Compound & Space group & experiment & Functional & Result \\
\hline
Ti & Fm3̄m, #225 & Ti (P63/mmc): plasma energy 2.52 eV (Drude fit by eye to infrared optical constants) & r²SCAN & mean density of states in a window of roughly ±0.2 eV centred on EF 1.559 states/eV per atom; avg. Fermi velocity vF 3.497 10⁵ m/s; intraband plasma frequency ωp (isotropic average) 5.645 eV; direction-averaged ρλ 5.937 10⁻¹⁶ Ω m² \\
AlBaGe & I4₁md, #109 & - & PBEsol & elastic stiffness constant C33 114.3 GPa; elastic stiffness constant C44 36.28 GPa; VRH Poisson's ratio 0.212; polycrystalline P-wave velocity 4.305 km/s; aggregate shear-wave velocity VS 2.602 km/s; Debye temperature from elastic constants 285.2 K \\